r²SCAN+SOC gives CsRbPbBrI3 (Imm2) an electron band mass of 0.20 m₀. DFT (PBEsol) predicts that Cu3 Ge1 S4 (I-42m, #121) has a V/N of 17.6 A^3/atom. Experiment gives Cu3 Ge1 S4 (C2/c) a volume of 28.57 Å³/atom (296 K, diffraction). DFT (PBEsol) predicts that the La-Zn compound LaZn (Imma, #74) has a V/N of 23.9 A^3/atom. Measurements on LaZn (Pm-3m) find a volume of 26.37 Å³/atom (diffraction). r2SCAN meta-GGA predicts that BaNiZn (P63/mmc) has a formation energy from the elements of -0.07 eV atom⁻¹. DFT (PBEsol) gives the Zr-Cu-Al compound ZrCuAl2 (P4/mmm, #123) a bulk resistivity at room temperature of 14.6 μΩ-cm. DFT (PBEsol) predicts that the gold tin antimonide Au4SnSb (P4/mmm, #123) has a lowest zone-center optical phonon frequency (negative if imaginary) of 21.45 cm⁻¹. PET-MAD-S 1.6 (machine-learned potential) gives ScPtAl (P-62m) an elastic stiffness coefficient c44 of 75.65 GPa, a ν_VRH of 0.380, a longitudinal wave velocity of the polycrystalline aggregate of 4.225 km/s, a polycrystalline transverse sound velocity of 1.860 km/s and a Debye temperature from elastic wave velocities of 240.7 K. DFT (PBEsol) gives the sodium copper sulfide NaCu3S2 (P-3m1, #164) a computed lowest direct band-gap energy E_dir of 1.048 eV. HSE06 hybrid DFT predicts that the Nb-Co-Al compound NbCo4Al (F-43m, #216) (-0.75% uniaxial strain along [001]) (remark: without LO-TO splitting) has a highest-frequency Γ mode without LO–TO splitting of 401 cm⁻¹. PET-OMAD-S (machine-learned potential) predicts that Ba5 P2 Sb2 (Cc, #9) has a bulk modulus K of 32 GPa. SCAN gives the gold indium tin antimonide Au2In2SnSb (R3m, #160) a density of electronic states g(E) within roughly 0.2 eV on either side of the Fermi level of 0.286 states/eV per atom. DFT-LDA predicts that Al5 Ge3 (Cmmm, #65) has a V/N of 16.6 A^3/atom. r2SCAN meta-GGA gives the W-Nb-Mo compound W8NbMo (P-1, #2) a mean separation ⟨d⟩ between niobium and its 8 closest neighbors of 2.762 Å. r2SCAN meta-GGA predicts that the Sr-Ca-La-Ni compound SrCa2LaNi (P4/mmm, #123) (-0.75% biaxial strain in the (100) plane) has a V/N of 36.1 A^3/atom. DFT (PBEsol) gives the Be-Au compound Be2Au (Fd-3m, #227) a V/N of 10.8 A^3/atom. BEEF-vdW predicts that τ-MnAl (P4/mmm, #123) has a lowest zone-center optical phonon frequency (negative if imaginary) of 283.3 cm⁻¹. DFT (PBEsol) gives the potassium indium oxide KInO2 (P6_3/mmc, #194) (-1% biaxial strain in the (11-20) plane) an ε_s of 10.1. rVV10 predicts that LaBr2I (R-3m) (remark: without LO-TO splitting) has a highest-frequency Γ mode without LO–TO splitting of 168 cm⁻¹. r²SCAN+D3(BJ)-ATM gives Rb3TaSe2Po2 (Fmm2) an electron band mass of 0.95 m₀. rigid-ion Morse (force field) predicts that Sr2CoO3 (Immm) (on the lattice of Ca2CoO3) (remark: doubtful: it relaxed to a cell whose proportions differ from the given one's by over 8%) has a lowest zone-center optical phonon frequency (negative if imaginary) of 62.10 cm⁻¹. PET-OMat-S (machine-learned potential) gives the barium thallium tantalum oxide Ba2TlTaO6 (Fm-3m, #225) (+0.8% uniaxial strain along [001]) a V/N of 15.5 A^3/atom. HSE06 hybrid DFT predicts that Fe3GaAl2 (P4/mmm) (-3.6% biaxial strain in the (001) plane) (remark: doubtful: the cell isn't fully relaxed) has a computed energy gap of 0.00 eV. HSE06 hybrid DFT gives the cesium silver rhodium chloride Cs2AgRhCl6 (P-3m1, #164) an electron band mass of 1.52 m₀. PET-MAD-S 1.6 (machine-learned potential) predicts that the lithium indium bismuth iodide LiIn2BiI6 (R3, #146) has a V/N of 45.1 A^3/atom. r²SCAN+rVV10+SOC predicts that SrHgSn (P63mc) has a formation energy from the elements of -0.71 eV atom⁻¹. rMS-RPBEl predicts that the tantalum zirconium silicide TaZrSi4 (Cm, #8) has a density of electronic states g(E) within roughly 0.2 eV on either side of the Fermi level of 0.456 states/eV per atom. HSE06 hybrid DFT gives WC-type NbN (P-6m2, #187) (-3% biaxial strain in the (10-10) plane) a computed energy gap of 0.00 eV. In the lab, unstrained NbN (phase not stated) shows a band gap of 0 eV (a metal, no gap). HSE06 hybrid DFT gives K2NaLuF6 (I4/m) a formation energy from the elements of -3.44 eV atom⁻¹. HSE06 hybrid DFT predicts that K1 S1 Sc1 Se1 (P3m1, #156) (remark: doubtful) has an electron band mass of 0.97 m₀. DFT-LDA gives Mg3SSe2 (Immm) (+1% biaxial strain in the (001) plane) a V/N of 19.5 A^3/atom. r2SCAN meta-GGA predicts that rock-salt InSe (Fm-3m) (+1.5% biaxial strain in the (001) plane) (remark: doubtful: the k-mesh, or the interpolation on it, may be too coarse) has a strain energy E_s of 2.751 meV/atom and an average in-plane stress (tensile positive) of 0.753 GPa. DFT-LDA predicts that Br1 Se1 V1 (P2_1/m, #11) (at 6 GPa) has a highest spin moment of any atom of 2.209 μ_B.